formula	symmetry	system	observed	method	remark	calculated bandgap [eV]
Fe2CoCu	P2/m	biaxially strained by +1.2% in the (001) plane	-	LAK	-	0.00
Ga2TeSe	P-6m2	-	GaTe0.5Se0.5 (alloy, monoclinic, C2/m): band gap = 1.8 eV (nanostructure, photoluminescence)	PBE+D3(BJ)	doubtful: the gap is so narrow that the bands may be crossed or inverted	0.09